Ge4SSeTe2 in R3m, at 1.5 GPa by PET-MAD-S 1.6 (machine-learned potential) -> volume per atom 23.9 Å3/atom
α-TiCu4 by PBEsol -> volume per atom 12.1 Å3/atom
tetragonal Zn3S2Te in I-4m2, -1.5% [001] uniaxial strain by r2SCAN -> volume per atom 22.2 Å3/atom
YNi2Al in P63/mmc by HSEsol -> volume per atom 16.0 Å3/atom
tetragonal BeH2 in I-42d, -2.4% [100] uniaxial strain by optB86b-vdW -> volume per atom 7.8 Å3/atom [measured: unstrained BeH2 (Ibam): volume 8.09 Å³/atom (diffraction)]
monoclinic NaLiZn2I6 in Cm by PBEsol -> volume per atom 34.0 Å3/atom
tetragonal SnF4 in I4_1md by MACE-MPA-0 (machine-learned potential) -> volume per atom 15.0 Å3/atom [measured: SnF4 (I4/mmm): volume 13.01 Å³/atom (diffraction)]
hexagonal LaPd2Ag3 in P6/mmm by r2SCAN -> volume per atom 19.9 Å3/atom
monoclinic BaGeS2 in Pm by PBEsol+D3 -> volume per atom 24.9 Å3/atom
rock salt ScSe, -1% (001) biaxial strain by HSE06 -> volume per atom 19.7 Å3/atom [measured: unstrained ScSe (Fm-3m): volume 20.09 Å³/atom (diffraction)]
tetragonal BaMg2Sb2 in I4/mmm by LDA -> volume per atom 28.7 Å3/atom [measured: BaMg2Sb2 (P-3m1): volume 31.92 Å³/atom (diffraction)]
MgZrZnSn in Pmmm by PET-MAD-S 1.6 (machine-learned potential) -> volume per atom 19.7 Å3/atom